r2SCAN+D3(BJ) predicts that substitutional cadmium on the indium site (site 2 of 3) in monoclinic ordered In0.75Ga0.25P0.75As0.25 [No. 8] (1 in 12) has an energy of substitution of 1.10 eV.
GGA-PBEsol predicts that trigonal In2AlF9 [No. 164] has a formation energy of -2.84 eV atom⁻¹.
HSE gives the (110) face of 3C-SiC [No. 216] (7.7 Å film, hydrogen-capped) a theoretical bandgap of 3.03 eV. In the lab, bulk SiC (F-43m) shows a band gap of 2.3 eV.
AM05 predicts that Ge3Si2C [P3m1] has a mean density of states in a window of roughly ±0.4 eV centred on EF of 0.109 states/eV per atom.
GGA-PBEsol gives Ta substituting for Ca in CaMgSi [Pnma] (1 in 8) an a-axis lattice constant of 7.128 Å, a length of lattice vector b of 4.301 Å, a lattice parameter c of 8.357 Å, a doped-site bond distance d_avg, averaged over the 11 nearest neighbours of 3.094 Å and a relative change in mean atomic volume of -4.343 %.
HSE06@PBE gives a (110) film of CdSe (about 9 Å thick, with Te for the outermost Se) an ionization potential (IP) of 5.71 eV.
GGA-PBE gives a neutral N vacancy in wurtzite AlN [P63mc] (48-atom cell, Al-rich) a ΔEf of 3.13 eV.
GGA-PBE gives the (11-20) face of CuPt-ordered In0.5Al0.5P [No. 160] (6.1 Å film) a theoretical bandgap of 0.67 eV. As measured, In0.5Al0.5P (zincblende random alloy, F-43m) has a smallest direct gap of 2.6 eV (film, low-temperature optical absorption).
MACE-MPA-0 (machine-learned potential) predicts that Br substituting for O (next to 2 Ta) in TaNbO5 [Pm] (1 in 20) (remark: doubtful) has an energy of substitution of 4.16 eV.
revPBE gives a sheet of ordered WTe1.5S0.5 (remark: doubtful) an ionization potential (IP) of 4.39 eV.
GGA-PBE gives the (010) face of M-TaYO4 [No. 15] (11.1 Å film) an ionization potential (IP) of 7.07 eV.
GGA-PBE predicts that the (001) face of rock-salt BiLu [No. 225] (12.4 Å film) has an E_surf of 0.47 J/m^2.
PET-OMat-S (machine-learned potential) predicts that orthorhombic ZnCd3Mg2Te6 [No. 21] has a bulk elastic modulus of 36 GPa.
DFT-LDA predicts that the (0001) face of hexagonal SnMn3 [No. 194] (6.5 Å film) (remark: doubtful: it includes the strain energy of another functional's geometry) has an E_surf of 2.68 J/m^2.
WC gives a sheet of SnGeSe4 a theoretical bandgap of 0.21 eV.
GGA-PBE predicts that monoclinic InSc5N6 [No. 12] has a hole effective mass mh* harmonically averaged over directions of 0.476 m_e.